We ran optB88-vdW on RuIrGeSi [#99] (remark: without LO-TO splitting) and found that its highest zone-center phonon is 365 cm-1. We ran PET-OMat-S (machine-learned potential) on a sheet of TaS2 (remark: without LO-TO splitting) and found that its highest zone-center phonon is 392 cm-1. When MgSnZn2O4 [#111] (at 4 GPa) is calculated with MACE-MPA-0+D3(BJ) (machine-learned potential) (remark: without LO-TO splitting), the highest zone-center phonon is 482 cm-1. We ran SevenNet-l3i5 (machine-learned potential) on Fe2Pt3Pd3 [P4mm] (remark: without LO-TO splitting) and found that its highest zone-center phonon is 214 cm-1. We ran PBEsol+D3 on S [#154] (+1.5% biaxial strain in the (0001) plane, other dimensions held) (remark: without LO-TO splitting) and found that its highest zone-center phonon is 489 cm-1. Experimentally, unstrained S (Fddd) has a highest zone-centre phonon of 476.8 cm⁻¹ (vibrational spectroscopy below 20 K). When a free-standing 2D crystal of MoS2 (+1.5% biaxial strain in its plane) is calculated with REBO (force field) (remark: without LO-TO splitting), the highest zone-center phonon is 499 cm-1. We ran r2SCAN+D3(BJ)-ATM on gamma-GaSe [R3m] (remark: without LO-TO splitting) and found that its highest zone-center phonon is 310 cm-1. Experiment gives it a highest zone-centre phonon of 307.4 cm⁻¹ (γ, single crystal, 298 K, A1 mode, Raman scattering). We ran PBE on hexagonal Li3P [#194] (remark: doubtful; without LO-TO splitting) and found that its highest zone-center phonon is 481 cm-1. We ran PBEsol on Tl3TaSe4 [#217] (remark: without LO-TO splitting) and found that its highest zone-center phonon is 273 cm-1. We ran r2SCAN on CuAu-ordered CuInSe2 (-2% biaxial strain in the (001) plane) (remark: without LO-TO splitting) and found that its highest zone-center phonon is 217 cm-1. Measurements on unstrained CuInSe2 (I-42d) find a highest zone-centre phonon of 212 cm⁻¹ (unpolarised far-infrared reflectivity). We ran PBE on ordered InP0.5As0.5 [#115] (+1.5% biaxial strain in the (001) plane) (remark: without LO-TO splitting) and found that its highest zone-center phonon is 275 cm-1. When Y2ScGaN4 [#8] is calculated with PBEsol (remark: without LO-TO splitting), the highest zone-center phonon is 602 cm-1.